| formula | symmetry | lab value | theory | calculated band gap [eV] |
|---|---|---|---|---|
| stannous bromide | Pmn2_1 | SnBr2 (Pnma): band gap 3.4 eV (powder, 300 K, diffuse reflectance) | r²SCAN | 1.92 |
| potassium hexafluorobismuthate | R-3 | - | PBE0 | 6.65 |